Computed values

Within r2SCAN meta-GGA, LaAlHfO5 (space group C2/c) is found to have a hole mass (harmonic mean over directions) of 2.587 m_e and a median energy of the optical transitions of 9.598 eV.
barium iron tantalate (space group P4/mmm) (-0.8% biaxial strain in the (001) plane) was studied in HSE06 hybrid DFT (remark: not the ground state), where its magnetic moment equals 0.50 μB per atom.
Within r2SCAN-L, GeSi7C2 (space group Imm2) is found to have a density of states within about 0.2 eV of the Fermi level of 0.053 states/eV per atom.
Within SG4, Ca3SnF2 (calcium tin fluoride) (space group Cmcm) (at 1 GPa) is found to have a computed smallest direct gap of 1.009 eV.
strontium chloride (space group R-3m) was studied in rev-vdW-DF2, where its elastic constant C33 equals 16.90 GPa, its elastic constant C44 equals 7.58 GPa and its Poisson's ratio (Hill average) equals 0.317. Measurements on SrCl2 (fluorite, Fm-3m) find a Poisson's ratio of 0.327 (single crystal, 298 K, isotropic Hill average from single-crystal elastic constants, Brillouin scattering).
C3In5N (space group P63mc) (-1.5% biaxial strain in the (10-10) plane) was studied in r2SCAN meta-GGA, where its volume equals 16.5 Å³ per atom.
C4H6Te4 (space group P21/c) was studied in rVV10, where its density of states within about 0.4 eV of the Fermi level equals 0.135 states/eV per atom and its Poisson's ratio (Hill average) equals 0.322.
Within r2SCAN meta-GGA, Cs2InCrCl6 (cesium indium chromium chloride) (space group Fm-3m) (remark: not the ground state) is found to have a magnetic moment of 0.30 μB per atom.
Within DFT-LDA, Ge2SeTe (space group Cm) (remark: doubtful: the gap is so narrow that the bands may be inverted) is found to have a hole mass (harmonic mean over directions) of 0.227 m_e.
Within vdW-DF-cx, bismuth oxyselenide (space group I4/mmm) is found to have a volume of 19.0 Å³ per atom. When Bi2O2Se (I4/mmm) is measured, the volume is 18.49 Å³/atom (diffraction).
NaIrS2 (sodium iridium sulfide) (space group P-3m1) was studied in WC, where its computed band gap equals 1.01 eV.
Ag2Cl6Te (space group R-3) (R-3 order with 67% unlike pairs) was studied in r2SCAN+D3(BJ), where its lattice constant a equals 6.756 Å, its lattice constant c equals 17.04 Å, its density equals 4.112 g/cm³ and its mean distance to the nearest neighbour equals 2.580 Å.
hexagonal boron nitride (-1.2% uniaxial strain along [1-100]) was studied in rSCAN, where its electron effective mass equals 0.54 electron masses.
Within WC, the Ba-Mg-Au compound BaMgAu (space group P4/nmm) (remark: doubtful: it relaxed to a cell whose proportions differ from the given one's by over 8%) is found to have a formation energy of -0.59 eV per atom.
Within r2SCAN meta-GGA, the Ni-Rh-Al compound Ni2RhAl5 (space group Imm2) is found to have a formation energy of -0.53 eV per atom.
CrHfF6 (chromium hafnium fluoride) (space group I4/mmm) (spins ferromagnetic) was studied in LDA+U, where its magnetic moment equals 0.50 μB per atom.
Within TPSS, TaIr2Al5 (space group I4/mmm) (on the lattice of TaCo2Al5) is found to have a density of states within about 0.2 eV of the Fermi level of 0.140 states/eV per atom.
AlBCu2Se4 (space group I-4) was studied in PBEsol+D3, where its electron effective mass equals 0.21 electron masses.
ordered Cd0.5Zn0.5Se (space group P3m1) (-1.2% biaxial strain in the (0001) plane) was studied in HSE06 hybrid DFT, where its computed smallest direct gap equals 1.454 eV. In the lab, unstrained Cd0.5Zn0.5Se (alloy, F-43m) shows a band gap of 2.1 eV (experimental value quoted from Adachi's 2009 compilation).
Within GGA-PBEsol, BaCuLuS2Se (space group Cmcm) is found to have a computed smallest direct gap of 1.106 eV.
Mg2ZrTiO6 (magnesium zirconium titanium oxide) (space group R3) (+3% biaxial strain in the (11-20) plane) was studied in HSE06+BSE, where its median energy of the optical transitions equals 7.674 eV.
the Pd-Co compound Pd3Co2 (space group Cmmm) (spins parallel) was studied in PBEsol+SOC, where its density of states within about 0.4 eV of the Fermi level equals 1.076 states/eV per atom, its largest spin moment on one atom equals 1.914 μB and its largest orbital moment on one atom, in size equals 0.055 μB.
Within rev-vdW-DF2, PdIn (space group Pm-3m) is found to have a density of states within about 0.2 eV of the Fermi level of 0.383 states/eV per atom and a mean Fermi velocity of 9.268 10⁵ m/s.
Hg2Mg5S7 (mercury magnesium sulfide) (space group I-4m2) was studied in optB88-vdW (remark: doubtful: it includes the strain energy of another functional's geometry), where its formation energy equals -1.23 eV per atom.
Zn8SeTe7 (space group Pmm2) was studied in r2SCAN meta-GGA, where its volume equals 27.8 Å³ per atom.
A15 Ta3Au (space group Pm-3n) was studied in TPSS, where its density of states within about 0.2 eV of the Fermi level equals 1.492 states/eV per atom.
the Co-Ni-In compound CoNi5In2 (space group I4/mmm) was studied in r2SCAN-L, where its density of states within about 0.2 eV of the Fermi level equals 0.880 states/eV per atom, its spin polarisation near the Fermi level equals -68.96 % and its largest spin moment on one atom equals 1.533 μB.
the Ta-Pt-Ni compound TaPt2Ni (space group I4/mmm) was studied in r2SCAN meta-GGA, where its density equals 18.06 g/cm³, its mean distance to the nearest neighbour equals 2.725 Å, its lattice constant a equals 3.853 Å, its lattice constant c equals 7.799 Å and its shortest distance from Pt to another atom equals 2.725 Å.
Within r2SCAN meta-GGA, the Ag-Zn-In compound AgZnIn2 (space group R-3m) is found to have a density of states within about 0.2 eV of the Fermi level of 0.311 states/eV per atom.
Within rVV10, PoSe2 (space group C2/m) (remark: without LO-TO splitting) is found to have a highest zone-center phonon of 156 cm⁻¹.
the Y-Ag-Al compound Y4AgAl3 (space group Pmm2) was studied in GGA-PBEsol, where its volume equals 23.8 Å³ per atom.
Lu2W2C3 (space group C2/m) was studied in SevenNet-l3i5 (machine-learned potential), where its volume equals 14.1 Å³ per atom.